Calculated properties

| Formula | Space group | Case | Functional | Remark | Result | expt. |
|---|---|---|---|---|---|---|
| Ga5 Mn3 | Pmmm | - | PBEsol | - | density of states within about 0.2 eV of the Fermi energy 0.425 states/eV per atom; spin polarization P close to the Fermi level -21.11 %; largest local magnetic moment (spin contribution) 2.561 μ_B | - |
| Cd3 Si2 Y2 | C2/m | - | LDA | - | density of states within about 0.2 eV of the Fermi energy 0.472 states/eV per atom | - |
| Cl3 K1 Ni1 | Pm-3m | - | SCAN+rVV10 | not the ground state; doubtful | density of states within about 0.2 eV of the Fermi energy 0.319 states/eV per atom | - |
| K2BaPtO4 | I-4m2 | +2% biaxial strain in the (001) plane, other dimensions held | PBEsol | - | density of states within about 0.2 eV of the Fermi energy 1.419 states/eV per atom; strain energy 7.799 meV/atom; mean biaxial stress (tension positive) 3.585 GPa | - |
| HfNiSi3 | Cmmm | - | r²SCAN+rVV10 | - | density of states within about 0.2 eV of the Fermi energy 0.189 states/eV per atom | - |
| V2Rh3 | Immm | - | vdW-DF | - | density of states within about 0.2 eV of the Fermi energy 1.074 states/eV per atom | - |
| Pt1 Zr1 | Pm-3m | - | PBEsol | - | density of states within about 0.2 eV of the Fermi energy 1.025 states/eV per atom; mean Fermi speed 5.558 10⁵ m/s | - |
| Ca1 Ir1 Sn2 | Cmcm | - | HSE06 | - | density of states within about 0.2 eV of the Fermi energy 0.289 states/eV per atom | - |
| Mo2Al3 | I4/mmm | at 1.5 GPa | LDA | - | density of states within about 0.2 eV of the Fermi energy 0.527 states/eV per atom | - |
| L10 CoPt | - | under biaxial strain of -2.25% in the (001) plane | LDA | - | density of states within about 0.2 eV of the Fermi energy 1.119 states/eV per atom; mean Fermi speed 3.986 10⁵ m/s; spin polarization P close to the Fermi level -42.01 %; largest local magnetic moment (spin contribution) 1.652 μ_B; mean biaxial stress (tension positive) -11.83 GPa | CoPt (P4/mmm): ordered moment = 1.7 μB (for Co, on a powder) |
| L10 NbIr | - | - | MS2 | - | density of states within about 0.2 eV of the Fermi energy 0.806 states/eV per atom; mean Fermi speed 6.173 10⁵ m/s | - |
| inverse perovskite Yb3AlC | - | using the Yb3InC cell parameters | PBEsol | doubtful: two programs disagree under PBEsol | density of states within about 0.2 eV of the Fermi energy 1.583 states/eV per atom | - |
| C2 Pb1 Se1 Ti4 | P-6m2 | using the Zr4PbC2Se cell parameters | TM | - | density of states within about 0.2 eV of the Fermi energy 0.565 states/eV per atom | - |
| Al3 Hf2 Ti2 | P6/mmm | ε_[1-100] = +3%, uniaxial | PBEsol | - | density of states within about 0.2 eV of the Fermi energy 0.519 states/eV per atom; strain energy 9.851 meV/atom; uniaxial normal stress (compression negative) 6.085 GPa | - |
| Mn3N2 | I4/mmm | -3% uniaxial strain along [001] | PBEsol | not the ground state | density of states within about 0.2 eV of the Fermi energy 0.971 states/eV per atom; spin polarization P close to the Fermi level -7.42 %; largest local magnetic moment (spin contribution) 2.328 μ_B; uniaxial normal stress (compression negative) -0.749 GPa | unstrained Mn3N2 (I4/mmm): ordered moment = 3.4 μB (for Mn, 11 K, neutron powder diffraction) |
| B2 Co2 La1 Lu2 O3 | I4/mmm | using the LaY2Co2B2O3 cell parameters | r2SCAN | - | density of states within about 0.2 eV of the Fermi energy 0.266 states/eV per atom | - |
| TiCu2Al | Fm-3m | - | PBEsol | - | density of states within about 0.2 eV of the Fermi energy 0.423 states/eV per atom; mean Fermi speed 4.976 10⁵ m/s | - |
| CoInAl2 | Cmcm | - | r²SCAN+rVV10 | - | density of states within about 0.2 eV of the Fermi energy 0.378 states/eV per atom | - |
| Ni2 Pd1 Pt2 Ru1 | P4/mmm | under biaxial strain of +1% in the (001) plane | r2SCAN | doubtful | density of states within about 0.2 eV of the Fermi energy 1.282 states/eV per atom; spin polarization P close to the Fermi level -57.44 %; largest local magnetic moment (spin contribution) 0.820 μ_B | - |
| La2Cu2Cd | Immm | - | r2SCAN | - | density of states within about 0.2 eV of the Fermi energy 0.706 states/eV per atom | - |
| B2 ScCu | - | - | SCAN | - | density of states within about 0.2 eV of the Fermi energy 0.614 states/eV per atom; mean Fermi speed 5.544 10⁵ m/s | - |
| TaSbRh6 | P4/mmm | -2.4% uniaxial strain along [110] | r2SCAN | - | density of states within about 0.2 eV of the Fermi energy 0.571 states/eV per atom; strain energy 10.59 meV/atom; uniaxial normal stress (compression negative) -9.926 GPa | - |
| Al2 Ga1 Mg1 | I-4m2 | using the MgIn2Ga cell parameters | r2SCAN | - | density of states within about 0.2 eV of the Fermi energy 0.396 states/eV per atom; mean Fermi speed 12.22 10⁵ m/s | - |
| Ba1 In4 Sb2 | C2/m | shear strain of +0.75% between the [001] and [010] directions | HSE06 | - | density of states within about 0.2 eV of the Fermi energy 0.234 states/eV per atom | - |